With DFT (PBE), we obtain for HfZr2TiO8 (space group Pm) (+1.5% biaxial strain in the (001) plane) a calculated smallest direct gap of 3.320 eV. With DFT-LDA, we obtain for CoBi2GeO6 (space group #146) an enthalpy of formation of -1.5 eV atom⁻¹. With optB86b-vdW, we obtain for ordered Sn0.625Ge0.375O (space group #8) a calculated electronic band gap of 0.9 eV. With rev-vdW-DF2, we obtain for Fe2ZrSi2 (space group #139) a density of states within about 0.2 eV of the Fermi energy of 0.739 states/eV per atom. In experiments on unstrained CaCO3 (Pnma), the volume is 11.35 Å³/atom (diffraction). Calculations on CaCO3 (space group Pnma) (+2.4% biaxial strain in the (001) plane) with DFT (r2SCAN) yield a V/N of 13 A^3/atom. With GFN1-xTB (tight binding), we obtain for ScSn3Si4 (space group Pm-3m) (+0.75% biaxial strain in the (001) plane) a V/N of 18 A^3/atom. Measurements on MnSi (P213) find a formation enthalpy of -58.62 kJ/mol. With SCAN, we obtain for manganese monosilicide (MnSi) (space group #194) (remark: doubtful: it includes the strain energy of another functional's geometry) an enthalpy of formation of 0.2 eV atom⁻¹. With DFT (PBEsol), we obtain for BaCd2S3 (space group #65) a V/N of 27 A^3/atom.